{"formula": "AsHgLiMg", "sg": "F4̄3m", "xc": "WC", "remark": "without LO-TO splitting", "highest optical phonon frequency at Γ [cm-1]": 258}
{"formula": "SnSi3", "sg": "P-6m2", "case": "+0.5% uniaxial strain along [0001]", "xc": "r2SCAN", "remark": "without LO-TO splitting", "highest optical phonon frequency at Γ [cm-1]": 463}
{"formula": "I₅K₂P", "sg": "I4mm", "xc": "r2SCAN", "remark": "without LO-TO splitting", "highest optical phonon frequency at Γ [cm-1]": 337}
{"formula": "cesium sodium iron chloride double perovskite", "sg": "Fm3̄m", "case": "shear strain of +1.5% between the [001] and [110] directions", "expt.": "unstrained Cs2NaFeCl6 (Fm-3m): highest zone-centre phonon = 299.7 cm⁻¹ (single crystal, 110 K, polarised Raman scattering)", "xc": "r2SCAN", "remark": "without LO-TO splitting", "highest optical phonon frequency at Γ [cm-1]": 287}
{"formula": "manganese aluminum boride MAB phase", "sg": "Cmmm", "xc": "PBEsol", "remark": "without LO-TO splitting", "highest optical phonon frequency at Γ [cm-1]": 924}
{"formula": "FLuSe", "sg": "P4/nmm", "xc": "r2SCAN", "remark": "without LO-TO splitting", "highest optical phonon frequency at Γ [cm-1]": 324}
{"formula": "Cd₂Mg₂S₃Te", "sg": "R3m", "xc": "PBEsol", "remark": "without LO-TO splitting", "highest optical phonon frequency at Γ [cm-1]": 358}
{"formula": "Mg2Pd", "sg": "I4/mmm", "xc": "optB86b-vdW", "remark": "without LO-TO splitting", "highest optical phonon frequency at Γ [cm-1]": 307}